Simulation summary

Crystal & Space group & Case & Method & Result & measured \\
\hline
CoIr2Si2 & P-3m1 & - & AM05 & density of states within about 0.4 eV of the Fermi level 0.318 states/eV per atom & - \\
alpha-ThSi2-type CaSi2 & - & - & HSE & formation energy -0.32 eV per atom & CaSi2 (R-3m): formation enthalpy = -113 kJ/mol, or -0.392 eV per atom (give or take 0.017, at 298 K, from vapour pressures by Knudsen effusion) \\
Y3PdZn2 & P4/mmm & - & PET-OMat-S (machine-learned potential) & formation energy -0.56 eV per atom & - \\
Hg4SrBiAs & R3m & periodic 1/1 multilayer & PET-OMAD-S (machine-learned potential) & formation energy -0.22 eV per atom & - \\